First-principles data

Formula	Space group	Functional	Remark	Average volume per atom [Å^3/atom]	experiment
SnSiS2Te2	P21	rev-vdW-DF2	-	31.2	-
SnGe2SiS8	P2	MS1	-	25.3	-
BaSrZr2As4O16	C2/m	DFT (PBEsol)	-	15.6	-
Sc4AlBiN2	Amm2	r2SCAN meta-GGA	-	16.9	-
Zr2NiS4	Cm	r2SCAN meta-GGA	-	19.4	-
Ti3Co2Al3	P-62m	DFT (PBEsol)	-	14.3	-
SrCaHgP2	Cmc21	r2SCAN+D4	-	24.6	-
Pb2GeBr6	C2/m	rVV10	-	33.6	-
NaLi7O8	Imm2	HSE06 hybrid DFT	-	10.3	-
Bi2AsS	R-3m	PET-OMat-S (machine-learned potential)	-	26.8	-
Ca6Zn5Sn	Immm	DFT (PBEsol)	-	24.2	-
Sc6PtSe2	P-62m	DFT (PBEsol)	-	19.5	-
Al5P4Sb	C2/m	PET-OMat-S (machine-learned potential)	-	17.8	-
ZrS2	Fd-3m	DFT (PBEsol)	-	22.6	-
wurtzite InAs	P63mc	HSE06 hybrid DFT	-	28.5	InAs (F-43m): volume 27.79 Å³/atom (diffraction)
NaAuPbSe2	P2/c	SevenNet-l3i5 (machine-learned potential)	-	28.7	-
BeCd4Se5	I-4	r2SCAN meta-GGA	-	26.0	-
CuAl8	I4/mmm	PET-OMAD-S (machine-learned potential)	-	15.5	-
AlGa3Ge2O10	Cm	MACE-MPA-0+D3(BJ) (machine-learned potential)	-	10.7	-
Mo3VTe2Se6	Pm	rev-vdW-DF2	-	21.3	-
CsRbMgCrH6	P3m1	DFT (PBEsol)	-	16.3	-
AgCd2TlS4	I-42m	r2SCAN meta-GGA	-	25.5	-
YIrGa	Pnma	DFT (PBEsol)	-	18.5	-
Sr2FeO3	Immm	DFT (PBEsol)	doubtful	14.3	-
Nb2GaB	P63/mmc	SevenNet-l3i5 (machine-learned potential)	-	15.4	-
Hf6PtTe2	P-62m	r2SCAN meta-GGA	-	21.0	-
MgZr2Pt	P4mm	DFT (PBEsol)	-	19.6	-
Zr2Si2TeSe	P4mm	PET-OMat-S (machine-learned potential)	-	20.8	-
Zn3TaNb2F18	Immm	DFT (PBEsol)	-	15.9	-
Hf5Ni	P2/m	DFT (PBEsol)	-	19.5	-
Pt2Pd6AsP	Cm	DFT (PBEsol)	-	15.2	-
NbS2	R-3m	r2SCAN+D3(BJ)	-	19.7	-